Calculated properties

- O3PbSi (Pm-3m, #221), ε_biax = -4.5% in the (001) plane: hybrid DFT (HSE06) calculated minimum direct band gap 3.426 eV
- Li3O4Ta (C2/m, #12), ε_biax = -1% in the (001) plane: DFT-LDA calculated minimum direct band gap 2.566 eV [experiment: unstrained Li3O4Ta (alloy, Fm-3m): smallest direct gap 4.95 eV (diffuse reflectance)]
- Al3AsPSb (C222, #21): GW (G0W0@r²SCAN) calculated minimum direct band gap 1.747 eV
- HgMoO4 (C2/c, #15): DD-RSH-CAM calculated minimum direct band gap 4.792 eV
- HfMgN2 (I41/amd, #141): DD-r²SCANH calculated minimum direct band gap 2.030 eV
- B3 MgSe, ε_biax = +1.2% in the (111) plane: DD-r²SCANH calculated minimum direct band gap 4.422 eV [experiment: unstrained MgSe (zinc blende, F-43m): band gap 4.05 eV (300 K)]
- SSn (P3m1, #156), ε_biax = +1.5% in the (0001) plane: r²SCAN+rVV10 calculated minimum direct band gap 1.397 eV [experiment: unstrained SSn (orthorhombic, Pnma): smallest direct gap 1.3 eV (approximate)]
- AlInO6W (P-31c, #163), ε_biax = +3% in the (0001) plane: SCAN+rVV10 calculated minimum direct band gap 2.992 eV
- scheelite-type CaMoO4, (001) in-plane biaxial strain of +2%, no out-of-plane cell relaxation: hybrid DFT (HSE06) calculated minimum direct band gap 4.912 eV [experiment: unstrained CaMoO4 (tetragonal scheelite, I41/a): band gap 4.5 eV (single crystal, optical absorption)]
- Al3PSb2 (I-4m2), +1% biaxial strain in the (110) plane, other dimensions held: hybrid DFT (HSE06) calculated minimum direct band gap 1.437 eV
- HfPtSe6Ti (P312, #149): HSE03 calculated minimum direct band gap 1.049 eV
- NbO4Y (P2/c, #13), at a pressure of 5 GPa: CAM-B3LYP calculated minimum direct band gap 8.603 eV [experiment: NbO4Y (monoclinic fergusonite, C2/c) at ambient pressure: band gap 4.55 eV (powder, UV-vis diffuse reflectance)]
- CNH6F (R3m), +1.5% biaxial strain in the (0001) plane: HSE06+D3 calculated minimum direct band gap 8.455 eV, strain energy per atom 0.403 meV/atom, avg. in-plane stress (+ = tension) 0.698 GPa
- ordered AlP0.5As0.5 (P-4m2, #115), uniaxial strain ε = -2.4% along [001]: r²SCANh calculated minimum direct band gap 2.087 eV
- CdSiF6 (R-3): r²SCAN+D4+SOC calculated minimum direct band gap 6.243 eV
- Si2CN4 (Aea2), +2.4% uniaxial strain along [100], other dimensions held: DFT (r2SCAN) calculated minimum direct band gap 5.002 eV